| Crystal | Space group | System | Functional | Cell volume per atom [Å³ per atom] | experiment |
|---|---|---|---|---|---|
| F4KLa | P4/mmm | - | PBEsol+U+D3(BJ) | 16 | - |
| NiF3 | R-3 | - | r2SCAN | 11 | - |
| Ni4Si5Ti | P4/mmm | - | PBEsol | 12 | - |
| fcc Ru | - | ε_biax = -0.5% in the (111) plane | r2SCAN | 13 | unstrained Ru (P63/mmc): volume = 13.57 Å³/atom (diffraction) |